Crystal & Space group & Case & Theory & Remark & Result & experiment \\
\hline
TiHfSe2Te2 & P3m1, #156 & neutral Hf_{Ti}, 24-atom cell & r²SCAN+D3(BJ) & - & density of states within about 0.4 eV of the Fermi level 0.220 states/eV per atom & - \\
W2S3Se & Pm & sheet, 1 layer & r²SCAN+rVV10 & - & mean electron mass 0.31 electron masses & - \\
Mg2Cd2SeTe3 & C2 & Bi substituting for Cd, 1 in 8 & GGA-PBE & - & net spin moment of the cell 1 μB; largest spin moment on one atom 0.564 μB & - \\
Li4Cl3Br & R-3m & neutral Cl-on-Br antisite, 32-atom cell, from the pure elements & GGA-PBEsol & doubtful: it includes the strain energy of another functional's geometry & defect formation energy -0.36 eV & - \\
PdBa2O3 & - & thin film exposing the (100) face, about 10 Å thick, with Sr for the outermost Ba & GGA-PBE & - & mean distance to the nearest neighbour 2.202 Å; height between the outermost atoms 7.695 Å; distance from a replaced site to the nearest atom of the rest of the film 2.270 Å & - \\
BST 50/50 & Imm2, #44 & - & B3LYP & doubtful: it includes the strain energy of another functional's geometry & energy of mixing from BaTiO3 and SrTiO3 in the Amm2 structure 11.82 meV/atom & - \\
TiZrN2 & P-6m2, #187 & (11-20) facet, 7.6 Å film & GGA-PBEsol & - & work function 3.65 eV & - \\
rhombohedral moly disulfide & - & - & DFT-LDA & - & hole mass (harmonic mean over directions) 0.732 m_e & MoS2 (2H, P63/mmc): hole mass = 0.8 m_e (in the basal plane, 20 K, ARPES) \\
In2GaSb3 & P3m1 & (11-20) surface, 9.0 Å film & GGA-PBEsol & - & surface energy 0.44 J/m² & - \\
Ge3Si & P3m1, #156 & (11-20) facet, 8.0 Å film, hydrogen-capped & HSE & - & ionization potential 5.13 eV & - \\
NbWGe2Si2 & Amm2 & (010) surface, 9.4 Å film & GGA-PBEsol & - & work function 4.29 eV & - \\
Ge9Sn & R3m, #160 & neutral V_{Ge} (site 5 of 9), 30-atom cell & r²SCAN & - & density of states within about 0.4 eV of the Fermi level 0.208 states/eV per atom & - \\
AgAlTe2 & R-3m & neutral Te-on-Ag antisite, 28-atom cell & GGA-PBEsol & - & density of states within about 0.4 eV of the Fermi level 0.322 states/eV per atom & - \\
AlGaPSb & P3m1, #156 & (11-20) facet, 6.1 Å film & CHGNet 0.3.0 (machine-learned potential) & - & surface energy 0.32 J/m² & - \\
BePdF6 & R-3 & Cu substituting for Pd, 1 in 4 & PBEsol+U & doubtful: the moment doesn't fit the electron count, so bands are partly filled on this k-mesh & net spin moment of the cell 2.87 μB; largest spin moment on one atom 1.096 μB & - \\
CdMgF4 & Cmmm, #65 & O_{F} (4-fold site), under +1.5% of biaxial strain in the (010) plane ({110} on the underlying tetragonal axes), 12.5% O & GGA-PBEsol & - & lattice constant a 6.953 Å; lattice constant b 7.060 Å; lattice constant c 3.290 Å; mean distance from the doped site to its 4 nearest neighbours 2.249 Å; change in volume per atom 0.235 % & - \\
Pd3Ti2 & Cmcm, #63 & (001) facet, 4.6 Å film & GGA-PBE & - & mean distance to the nearest neighbour 2.535 Å; distance between the film's outermost nuclei 2.301 Å; shortest distance between two atoms 2.521 Å & - \\
BP & P63/mmc & sheet, 2 layers & rev-vdW-DF2 & - & mean distance to the nearest neighbour 1.853 Å; height between the outermost atoms 3.600 Å; mean spacing of the layers 3.600 Å & - \\
CSiO4 & I41md & P substituting for O (1-fold site), 1 in 16 & SevenNet-0 (machine-learned potential) & - & substitution energy 4.76 eV & - \\
Ga2NAs & R3m & (11-20) surface, 7.2 Å film & GGA-PBE & - & electron affinity 4.34 eV & - \\
VMnO4 & Cmmm, #65 & Pt_{Mn}, 1 in 4 & DFT-LDA & doubtful & net spin moment of the cell 8.265 μB & - \\
PtHfGe2 & Pmn21, #31 & - & r²SCAN & - & volume 17.9 Å³ per atom & - \\
palladium monosilicide & P213, #198 & (001) facet, 9.8 Å film & GGA-PBE & - & mean distance to the nearest neighbour 2.493 Å; distance between the film's outermost nuclei 8.072 Å; shortest distance between two atoms 2.418 Å & - \\
CdMgSe2 & P3m1, #156 & (11-20) facet, 4.3 Å film & GGA-PBEsol & - & mean distance to the nearest neighbour 2.530 Å; distance between the film's outermost nuclei 2.651 Å; shortest distance between two atoms 2.503 Å & - \\